Computed values

tetragonal Fe<sub>8</sub>GaSn<sub>5</sub>Ge<sub>2</sub> (#139)
functional: r2SCAN
average volume per atom: 13.6 A^3/atom

monoclinic CsCu<sub>3</sub>SSe (#8)
functional: HSE06
average volume per atom: 30.1 A^3/atom

monoclinic SnGeAs<sub>4</sub>Te<sub>8</sub> (#12)
functional: rev-vdW-DF2
average volume per atom: 28.5 A^3/atom

monoclinic Ba<sub>2</sub>Ag<sub>2</sub>Cu<sub>2</sub>Se<sub>3</sub>S (#8)
functional: HSE06
average volume per atom: 24.1 A^3/atom

cubic Co<sub>2</sub>SiGe<sub>3</sub> (#224)
functional: r2SCAN
average volume per atom: 14.0 A^3/atom

orthorhombic Ti<sub>5</sub>W (#65)
functional: r2SCAN
average volume per atom: 17.0 A^3/atom

hexagonal Mn<sub>6</sub>BGe<sub>2</sub> (#189)
functional: MACE-MPA-0 (machine-learned potential)
average volume per atom: 11.7 A^3/atom

orthorhombic carborundum (SiC) (#38)
functional: r2SCAN+rVV10
average volume per atom: 10.9 A^3/atom
lab value: SiC (24-layer polytype, R3m): volume 10.37 Å³/atom (diffraction)

monoclinic Y<sub>2</sub>ScIrGa<sub>3</sub>SnGe (#6)
functional: HSE06
average volume per atom: 19.9 A^3/atom

orthorhombic Bi<sub>2</sub>Sb<sub>2</sub>SeTe<sub>5</sub> (#44)
functional: r2SCAN
average volume per atom: 32.4 A^3/atom

InGa4Sb5 (Imm2)
functional: r2SCAN
average volume per atom: 30.1 A^3/atom

CoNi11Zn4C2 (Fmmm)
functional: PBEsol
average volume per atom: 10.5 A^3/atom

cubic La<sub>3</sub>CePt<sub>16</sub>In<sub>4</sub> (#215)
functional: PBEsol
average volume per atom: 18.4 A^3/atom

KNa2Au3P2 (R-3m)
functional: SevenNet-0+D3(BJ) (machine-learned potential)
average volume per atom: 22.4 A^3/atom

cubic V<sub>4</sub>PdAu<sub>3</sub>Ni<sub>16</sub> (#215)
functional: PBEsol
average volume per atom: 11.7 A^3/atom

monoclinic In<sub>5</sub>CP<sub>3</sub>N (#8)
functional: PBEsol
average volume per atom: 17.7 A^3/atom

tetragonal RuCuGa<sub>2</sub> (#123)
functional: PBEsol
average volume per atom: 13.3 A^3/atom

orthorhombic WMoGe<sub>2</sub>Si<sub>2</sub> (#38)
functional: r2SCAN
average volume per atom: 14.2 A^3/atom

tetragonal Ru<sub>2</sub>Pd<sub>2</sub>SbAs (#115)
functional: optB88-vdW
average volume per atom: 18.0 A^3/atom

SnInS2Br (P21/m)
functional: r2SCAN+rVV10
average volume per atom: 27.7 A^3/atom

orthorhombic CaAg<sub>2</sub>Ge<sub>2</sub> (#69)
functional: PET-OMat-S (machine-learned potential)
average volume per atom: 21.0 A^3/atom
lab value: CaAg2Ge2 (I4/mmm): volume 20.49 Å³/atom (diffraction)

monoclinic Y<sub>2</sub>Sc<sub>4</sub>Al<sub>3</sub>InN<sub>10</sub> (#12)
functional: PBEsol
average volume per atom: 11.1 A^3/atom

ScTi4Ir5 (P4/mmm)
functional: r2SCAN
average volume per atom: 15.2 A^3/atom

tetragonal Sc<sub>4</sub>AgCu (#123)
functional: PBEsol
average volume per atom: 20.1 A^3/atom